Calculations on a sheet of GeSSe with PBE yield a cell parameter a of 3.535 angstrom and a thickness t measured between outermost atomic centres of 2.908 angstrom.
With PBE, we obtain for the point defect Nb$_\text{Ti}$ (3-fold site) in alpha-Ti$_3$AlC$_2$ (doped with 5.56% niobium) a cell parameter a of 3.085 angstrom, a c of 18.64 angstrom, an average bond length at the dopant site (3 nearest neighbors) of 2.118 angstrom and a relative change in volume per atom of 0.306 %.
Calculations on β-MgCl$_2$ with rVV10 yield a cell parameter a of 3.657 angstrom, a c of 5.786 angstrom, a volumetric mass density of 2.360 g cm⁻³, a mean nearest-neighbor separation of 2.522 angstrom and an average layer spacing d$_{avg}$ of 5.786 angstrom. Experiment gives it a = 3.641, c = 5.927 Å (diffraction). Experiment gives MgCl2 (hexagonal, R-3m) a density of 2320 kg/m³ (298 K).
With PBEsol, we obtain for N substituting for O (3-fold site) in Ca4Al6O13 (I-43m) (3.85% N) a cell parameter a of 8.805 angstrom, an average bond length at the dopant site (2 nearest neighbors) of 1.861 angstrom and a relative change in volume per atom of 0.392 %.
Calculations on the point defect Sb$_\text{Te}$ in ZrPtSe$_3$Te (P3m1, no. 156) (1/4 substitution) with r2SCAN+D3(BJ) yield a cell parameter a of 3.828 angstrom, a c of 11.54 angstrom, an average bond length at the dopant site (3 nearest neighbors) of 2.633 angstrom and a relative change in volume per atom of -1.416 %.
Calculations on the point defect Sb$_\text{S}$ (3-fold site) in Ge$_3$C$_2$S$_2$ (P3, no. 143) (1/8 substitution) with r2SCAN yield a cell parameter a of 9.909 angstrom, a c of 3.295 angstrom, an average bond length at the dopant site (3 nearest neighbors) of 2.561 angstrom and a relative change in volume per atom of 2.626 %.
Calculations on I substituting for S (site 1 of 2) in Cd3SSeTe (P3m1) (16.7% I) with PBE yield a cell parameter a of 4.487 angstrom, a c of 21.72 angstrom, an average bond length at the dopant site (4 nearest neighbors) of 3.112 angstrom and a relative change in volume per atom of 3.195 %.
Calculations on Cd$_6$SSe$_5$ (R3, no. 146) with r2SCAN yield a cell parameter a of 7.463 angstrom and a c of 21.08 angstrom.